Computed values

At the MACE-MPA-0 (machine-learned potential) level, BP (space group Fm-3m) shows a V/N of 10 Å³/atom. When BP (F-43m) is measured, the volume is 11.68 Å³/atom (diffraction).

At the r²SCAN+D3(BJ) level, Ga2SeS (space group C2/m) shows a V/N of 23 Å³/atom.

According to DFT (PBE), ordered InGa0.5Al0.5O3 (space group #146) has a V/N of 11 Å³/atom.

According to SevenNet-0 (machine-learned potential), TaRuO4 (space group #47) has a V/N of 11 Å³/atom.

According to DFT (PBEsol), CoCu (space group #187) has a V/N of 11 Å³/atom.

At the vdW-DF-cx level, La2TeI2 (space group R-3m) shows a V/N of 38 Å³/atom.

According to MEAM (force field), Mn2Fe3 (space group #12) has a V/N of 12 Å³/atom.

According to DFT (r2SCAN), Ti4PdPt3SnSi3 (space group R3m) has a V/N of 18 Å³/atom.

At the PET-OMat-S (machine-learned potential) level, YAl4N5 (space group #12) shows a V/N of 10 Å³/atom.

At the SevenNet-0 (machine-learned potential) level, Ag6SbAsO8 (space group #195) shows a V/N of 16 Å³/atom.

At the DFT (PBEsol) level, TaNb2V3N6 (space group #174) shows a V/N of 10 Å³/atom.

At the DFT (PBEsol) level, NiAl2 (space group #164) shows a V/N of 14 Å³/atom.

At the DFT (PBE) level, PbSnO2 (space group #74) shows a V/N of 21 Å³/atom.

At the SevenNet-0 (machine-learned potential) level, ReRu3 (space group #194) shows a V/N of 14 Å³/atom.

According to DFT (PBEsol), Pt6CoPdSi8 (space group #6) has a V/N of 14 Å³/atom.

At the DFT (PBE) level, BaSrCuO3 (space group #59) shows a V/N of 16 Å³/atom.

According to MACE-MPA-0+D3(BJ) (machine-learned potential), InScO3 (space group #12) has a V/N of 13 Å³/atom.

At the PET-OMat-S (machine-learned potential) level, NaScHgCd (space group #99) shows a V/N of 24 Å³/atom.

According to DFT (r2SCAN), Cd2Ti3O8 (space group #166) has a V/N of 13 Å³/atom.

At the PET-MAD-S 1.6 (machine-learned potential) level, PtAgCuZn (space group #25) shows a V/N of 14 Å³/atom.

According to MACE-MPA-0 (machine-learned potential), Ta4Fe4BiSb3 (space group #215) has a V/N of 17 Å³/atom.

At the PET-OMat-S (machine-learned potential) level, C54 TiSi2 (space group #70) shows a V/N of 14 Å³/atom. In experiments on TiSi2 (Fddd), the volume is 14.14 Å³/atom (diffraction).

According to DFT (PBE), ordered Hf0.5Zr0.5N (space group #123) has a V/N of 12 Å³/atom.

At the MACE-MPA-0+D3(BJ) (machine-learned potential) level, ordered Zr0.5Ti0.5O2 (space group #26) shows a V/N of 18 Å³/atom.

According to DFT (PBEsol), ZnO (space group #216) has a V/N of 12 Å³/atom. As measured, ZnO (P63mc) has a volume of 11.90 Å³/atom (293 K, diffraction).

According to DFT (r2SCAN), RuPdGe2 (space group #31) has a V/N of 15 Å³/atom.

According to DFT (PBEsol), ordered Sn0.5Ge2.5N4 (space group #6) has a V/N of 13 Å³/atom.

At the PET-MAD-S 1.6 (machine-learned potential) level, scheelite-type PbWO4 (space group I41/a) shows a V/N of 15 Å³/atom. In experiments on it, the volume is 14.87 Å³/atom (1 K, diffraction).

At the PET-OMat-S (machine-learned potential) level, Co4Ni2PtCu5 (space group Pmm2) shows a V/N of 12 Å³/atom.

At the DFT (PBEsol) level, SrScSn2Si2 (space group Amm2) shows a V/N of 23 Å³/atom.

At the DFT (PBE) level, CuZn2ScS4 (space group I-42m) shows a V/N of 21 Å³/atom.

At the DFT (LDA) level, antifluorite K2Se shows a V/N of 35 Å³/atom. When it is measured, the volume is 37.69 Å³/atom (diffraction).